DFT results

We ran HSE on Rb2Pb2S3 in C2/c and found that its calculated least direct gap is 2.66 eV.
We ran HSE on CuAuS in Cmcm, orthorhombic and found that its calculated least direct gap is 1.25 eV.
We ran HSE on Hg2CdZnTe4 in I-42m and found that its calculated least direct gap is 0.84 eV.
We ran HSE on LiCaAlF6 in P-31c and found that its calculated least direct gap is 10.26 eV. As measured, LiCaAlF6 (P-31c) has an optical gap of 11.07 eV (VUV absorption edge at 112 nm).
When NaLiS in P-43m, cubic is calculated with HSE, the calculated least direct gap is 4.20 eV.
We ran HSE on ScBr₃ in P6₃/mmc, hexagonal and found that its calculated least direct gap is 3.35 eV. As measured, ScBr3 (R-3) has an optical gap of 3.5 eV (p to d band edge, approximate, optical absorption).
When KNaF₂ in Fd-3m, cubic is calculated with HSE, the calculated least direct gap is 8.43 eV.
We ran HSE on Ag4PbHgO4 in C2 and found that its calculated least direct gap is 1.86 eV.